How well do first-principles methods describe Pb(C3H2O2N3)Br·H2O (Pna21)?

### Volume
| source | value | notes |
|---|---|---|
| DFT-HSE06 | 13.29 Å³/atom | calculated |
| r2SCAN+rVV10 | 12.21 Å³/atom | calculated |
| experiment | 12.76 Å³/atom | 298 K, diffraction |